First-principles data

We ran r2SCAN meta-GGA on LiMn2NI2 (#107) and found that its calculated least direct gap is 1.59 eV.
When Li2InAlS4 (#82) is calculated with HSE06 hybrid DFT, the calculated least direct gap is 4.04 eV.
We ran r2SCAN meta-GGA on TlRu2VO8 (#5) and found that its calculated least direct gap is 0.45 eV.
We ran HSEsol on KCdP (#62) and found that its calculated least direct gap is 1.05 eV, its density is 4.37 g/cm³ and its energy above competing phases is 30 meV/atom.
We ran r2SCAN+U on Mn2F5 (C2/m) and found that its calculated least direct gap is 1.00 eV.
When Rb2LuInBr6 (#4) is calculated with HSE06 hybrid DFT, the calculated least direct gap is 4.23 eV.
We ran HSE06 hybrid DFT on Pt2InSbS2 (#4) and found that its calculated least direct gap is 0.59 eV.
When KTaS3 (#36) is calculated with HSE06 hybrid DFT, the calculated least direct gap is 0.91 eV.
We ran HSE06 hybrid DFT on MnFeAsTe (Pmm2) and found that its calculated least direct gap is 1.23 eV.
We ran DFT (PBE) on LaTaSiO6 (C2221) and found that its calculated least direct gap is 2.68 eV.
We ran r2SCAN+D4 on C3H2N2Cl12 (#5) and found that its calculated least direct gap is 3.30 eV.
We ran HSE06 hybrid DFT on SrMgTe2 (#14) and found that its calculated least direct gap is 2.71 eV.
When SnBr2 (#176) is calculated with HSE06 hybrid DFT, the calculated least direct gap is 3.19 eV. When SnBr2 (Pnma) is measured, the band gap is 3.4 eV (powder, 300 K, diffuse reflectance).
When P8Cl (#12) is calculated with r2SCAN+rVV10, the calculated least direct gap is 1.39 eV.
We ran HSE06 hybrid DFT on K2GeSe3 (#2) and found that its calculated least direct gap is 2.84 eV, its density is 3.25 g/cm³ and its energy above competing phases is -28 meV/atom. In experiments on it, the density is 3.48 g/cm³ (triclinic, directly measured density).
We ran HSE06 hybrid DFT on K2Tl8Se5 (#1) and found that its calculated least direct gap is 0.78 eV.